Crystal, Symmetry, System, Theory, Result, lab value
cubic K3Sb, Fm-3m, at 3 GPa, PET-OMAD-S (machine-learned potential), volume per atom 31.4 Å³/atom, K3Sb (Fm-3m) at ambient pressure: volume = 38.29 Å³/atom (diffraction)
O8 Ru3 W1, P2/m, -, PBEsol, ΔEf -1.35 eV per atom, -
C1 N3 Ti4, Pm-3m, -, PBEsol, theoretical band gap Eg 0.00 eV, -
Ba1 Ca1 Mg1 O8 Si2 Sr1, P3m1, -3% uniaxial strain along [0001], PBE, conduction-band effective mass 0.43 mₑ, -
Ni1 O1, R-3m, -, MACE-MPA-0 (machine-learned potential), volume per atom 9.6 Å³/atom, Ni1 O1 (Fm-3m): volume = 9.08 Å³/atom (diffraction)
Cl2 Cu2 Se1, Pmmm, -, rev-vdW-DF2, density of states N(E) averaged over approximately EF ± 0.2 eV 0.789 states/eV per atom, -
rock-salt CsBr, -, -, PET-OMat-S (machine-learned potential), volume per atom 50.6 Å³/atom, -
wurtzite AlP, P63mc, +1% uniaxial strain along [1-100], GFN1-xTB (tight binding), "strain energy Es 0.674 meV atom⁻¹; uniaxial stress (+ tensile, − compressive) 1.003 GPa", -